Formula	Space group	Theory	Mean atomic volume [A^3/atom]	experimental value
AsVZr	I4/mmm	DFT-r2SCAN	16.8	-
LiNbFeSn	F-43m	DFT-r2SCAN	14.3	-
Cl3H9N3Rh	P21/m	r2SCAN+rVV10	10.6	volume = 11.19 Å³/atom (300 K, diffraction)
CrRu5	Amm2	DFT-r2SCAN	13.4	-